First-principles data

## ZrTi4Se10 (P-3m1)
rVV10 results
average volume per atom: 23.1 Å3/atom

## Mg3Au4Zr2 (P-3m1, #164)
PET-MAD-S 1.6 (machine-learned potential) results
formation enthalpy: -0.51 eV per atom

## NiOF3 (C2/m, #12)
r2SCAN+rVV10 results
remark: doubtful
net magnetization: 0.40 μB per atom

## Rh5Pd3Ta (Imm2, #44)
SevenNet-l3i5 (machine-learned potential) results
remark: without LO-TO splitting
highest Γ-point phonon frequency: 190 1/cm

## AuMgSrSi2 (I-4m2, #119)
DFT (r2SCAN) results
bulk modulus B: 75 GPa

## In2B2N3Sb (Imm2, #44)
DFT (r2SCAN) results
theoretical energy band gap: 0.00 eV

## AgI3 (R-3m, #166)
PET-OMat-S (machine-learned potential) results
average volume per atom: 40.8 Å3/atom

## BaCaN4 (C2)
DFT (r2SCAN) results
density of states N(E) averaged over approximately EF ± 0.2 eV: 0.443 states/eV per atom

## LiAg2TaSe4 (I-4), -3% uniaxial strain along [100]
SG4 results
theoretical Eg (direct): 1.533 eV

## Ga3Zn (P4/mmm, #123)
hybrid DFT (HSE06) results
density of states N(E) averaged over approximately EF ± 0.2 eV: 0.331 states/eV per atom
average Fermi velocity: 14.34 10⁵ m/s

## Mg3Sr3SeTeS4 (C2, #5)
DFT (r2SCAN) results
formation enthalpy: -1.84 eV per atom

## ScNaSnS4 (Imma)
r2SCAN+D3(BJ)-ATM results
theoretical energy band gap: 0.90 eV

## Tl2IrAsO8 (Cmmm, #65)
SCAN+rVV10 results
density of states N(E) averaged over approximately EF ± 0.4 eV: 0.179 states/eV per atom
degree of spin polarisation around EF: 26.77 %
largest on-site spin moment: 0.822 μB

## C2HCl5 (Pnma, #62), at 1.5 GPa
r2SCAN+D3(BJ) results
electron effective mass m*: 2.04 m_e

## C16H4I4P4 (P-1), at 1.5 GPa
HSE12s results
theoretical energy band gap: 1.44 eV

## WSrBa2O6 (C2/m, #12)
DFT (r2SCAN) results
formation enthalpy: -3.02 eV per atom

## K (Im-3m, #229)
MACE-MPA-0 (machine-learned potential) results
bulk modulus B: 4 GPa
lab value: bulk modulus = 3.2 GPa (bcc, 298 K)

## scheelite-type MoCaO4, +1.6% biaxial strain in the (100) plane
DFT-PBEsol results
theoretical Eg (direct): 3.321 eV
lab value: unstrained MoCaO4 (I41/a): band gap = 3.87 eV (powder, optical band gap)

## Ni2TiPdGe2 (P-6m2, #187)
DFT-PBEsol results
density of states N(E) averaged over approximately EF ± 0.2 eV: 0.748 states/eV per atom

## In3Pt7 (C2/m, #12), +1.6% uniaxial strain along [010]
r2SCAN-L results
density of states N(E) averaged over approximately EF ± 0.2 eV: 0.526 states/eV per atom

## FeCuC5N6O (I4mm)
DFT-PBEsol results
theoretical energy band gap: 0.92 eV

## C2H7N3O2 (P-1, #2), +2.4% biaxial strain in the (010) plane, other dimensions held
rVV10 results
remark: doubtful
mh* (harmonic average over directions): 4.506 m_e

## Ga2Mn2Si (P-3m1, #164), spins alternating (11-20) planes
mBEEF results
density of states N(E) averaged over approximately EF ± 0.4 eV: 0.557 states/eV per atom
largest on-site spin moment: 2.615 μB

## SnZnCuAgSe4 (C2, #5), C2 order
hybrid DFT (HSE06) results
average volume per atom: 25.0 Å3/atom

## C18H8O4 (P2_1/c, #14)
revTPSS results
theoretical Eg (direct): 2.734 eV

## Co3HfSi4 (Pm, #6)
DFT (r2SCAN) results
density of states N(E) averaged over approximately EF ± 0.2 eV: 0.526 states/eV per atom

## AlCuCr (I4mm, #107)
WC results
remark: not the ground state; doubtful
density of states N(E) averaged over approximately EF ± 0.2 eV: 0.773 states/eV per atom
average Fermi velocity: 2.572 10⁵ m/s

## KNaPuCl6 (Cm)
DFT-PBEsol results
lattice parameter a: 12.27 Å
lattice constant b: 7.228 Å
length of lattice vector c: 7.063 Å
density: 3.312 g/cc
mean distance to the closest neighbouring atom: 2.647 Å
β angle of the conventional unit cell: 123.9 deg

## PdMn3Ti4 (P4/mmm, #123), -1.6% uniaxial strain along [110]
DFT (r2SCAN) results
remark: doubtful
lattice parameter a: 4.274 Å
length of lattice vector c: 6.113 Å
density: 6.881 g/cc
mean distance to the closest neighbouring atom: 2.605 Å
mean lateral strain ε_lat: 0.385 %

## Cu2Al (I4/mmm)
hybrid DFT (HSE06) results
density of states N(E) averaged over approximately EF ± 0.2 eV: 0.177 states/eV per atom
average Fermi velocity: 13.51 10⁵ m/s
GH: 44.26 GPa
E_VRH: 118.9 GPa
elastic stiffness c11: 143.0 GPa
elastic stiffness c12: 134.5 GPa

## GaFeMo (I4mm, #107)
hybrid DFT (HSE06) results
remark: doubtful
Debye temperature ΘD from the average sound velocity: 481.9 K

## Hg2Cd3STe4 (R3m, #160)
Stillinger-Weber (force field) results
bulk modulus B: 46 GPa